DFT results

| formula | symmetry | system | functional | remark | result | measured |
|---|---|---|---|---|---|---|
| PtTaS4 | P2/m | - | PBE+D3(BJ) | - | DOS within ~0.2 eV of EF 0.589 states/eV per atom | - |
| SnCu6Sb | Pmm2 | - | PBE+D3 | - | DOS within ~0.2 eV of EF 0.211 states/eV per atom | - |
| CuNiSe2S2 | P2/m | applied [010]–[100] shear of +2.25% | PBEsol | - | DOS within ~0.2 eV of EF 0.547 states/eV per atom; total energy per atom referenced to zero strain 0.437 meV/atom; shear stress component 0.343 GPa | - |
| Sr2TiRuO6 | I4/m | - | PBEsol | - | DOS within ~0.2 eV of EF 0.572 states/eV per atom | - |
| RhNb | Pmma | applied [010]–[100] shear of +1.5% | r2SCAN | - | DOS within ~0.2 eV of EF 0.947 states/eV per atom; ⟨vF⟩ 4.194 10⁵ m/s; total energy per atom referenced to zero strain 0.605 meV/atom; shear stress component 0.829 GPa | - |
| FeCuCa2O4 | P4/mmm | +3.6% (001) biaxial strain | r2SCAN | - | DOS within ~0.2 eV of EF 0.116 states/eV per atom; spin polarization near the Fermi level 11.04 %; max. atomic spin moment ms 3.487 μ_B | - |
| GaCuNiCo | F-43m | - | RPBE | - | DOS within ~0.2 eV of EF 1.354 states/eV per atom; ⟨vF⟩ 2.256 10⁵ m/s; spin polarization near the Fermi level -66.65 %; max. atomic spin moment ms 1.188 μ_B | - |
| AlRuNbTi | F-43m | external pressure of 7.5 GPa | rev-vdW-DF2 | - | DOS within ~0.2 eV of EF 1.228 states/eV per atom; ⟨vF⟩ 2.598 10⁵ m/s | - |
| NbMoSi2 | R-3m | - | r2SCAN | - | DOS within ~0.2 eV of EF 0.821 states/eV per atom; ⟨vF⟩ 4.144 10⁵ m/s | - |
| Ba2TiMoO6 | Fm-3m | - | LDA | - | DOS within ~0.2 eV of EF 0.349 states/eV per atom | - |
| In2NSb | Cm | [100] axis strained by -3.6%, remaining dimensions unchanged | PBEsol | - | DOS within ~0.2 eV of EF 0.164 states/eV per atom; total energy per atom referenced to zero strain 12.15 meV/atom; uniaxial tensile stress (negative in compression) -4.416 GPa | - |
| D023 hafnium trialuminide | - | +3% (110) biaxial strain | PBEsol | - | DOS within ~0.2 eV of EF 0.278 states/eV per atom; total energy per atom referenced to zero strain 23.83 meV/atom; average in-plane stress (tensile positive) 7.138 GPa | - |
| CdMg2Cu3Sb4 | P-42m | - | PBEsol | - | DOS within ~0.2 eV of EF 0.392 states/eV per atom | - |
| MoSnS4 | Cm | - | revPBE | - | DOS within ~0.2 eV of EF 0.338 states/eV per atom | - |
| dicobalt phosphide (Co2P) | Fm-3m | +2.25% (001) biaxial strain | PBEsol | - | DOS within ~0.2 eV of EF 0.560 states/eV per atom; ⟨vF⟩ 4.594 10⁵ m/s; total energy per atom referenced to zero strain 17.41 meV/atom; average in-plane stress (tensile positive) 10.82 GPa | - |
| Li5Sb | R32 | +1.6% (0001) biaxial strain | r2SCAN | - | DOS within ~0.2 eV of EF 0.366 states/eV per atom | - |
| Pt2CuAl5 | Pm | +1.5% biaxial strain in the (010) plane | PBE | - | DOS within ~0.2 eV of EF 0.297 states/eV per atom | - |
| Sn2Au | I4/mmm | -3.6% (001) biaxial strain | PBEsol | doubtful: the k-mesh, or the interpolation on it, may be too coarse | DOS within ~0.2 eV of EF 0.359 states/eV per atom; ⟨vF⟩ 9.378 10⁵ m/s | - |
| InAg2Sb | P4/mmm | - | PBE | - | DOS within ~0.2 eV of EF 0.385 states/eV per atom; ⟨vF⟩ 9.235 10⁵ m/s | - |
| L10 iron palladium | P4/mmm | - | AM05+SOC | - | DOS within ~0.2 eV of EF 0.744 states/eV per atom; ⟨vF⟩ 4.253 10⁵ m/s; max. atomic spin moment ms 3.012 μ_B | ordered moment 3.01 μB (for Fe, extrapolated from room temperature to 0 K, by neutron diffraction) |
| rubidium graphite (RbC8) | P6/mmm | - | PBE | - | DOS within ~0.2 eV of EF 0.239 states/eV per atom | - |
| Nb2CN | P4/nmm | - | r2SCAN | - | DOS within ~0.2 eV of EF 0.402 states/eV per atom | - |
| GeGa2Te4 | I-4m2 | - | LDA | - | DOS within ~0.2 eV of EF 0.609 states/eV per atom | - |
| MoTiN2 | Pmm2 | - | r2SCAN | doubtful | DOS within ~0.2 eV of EF 0.049 states/eV per atom | - |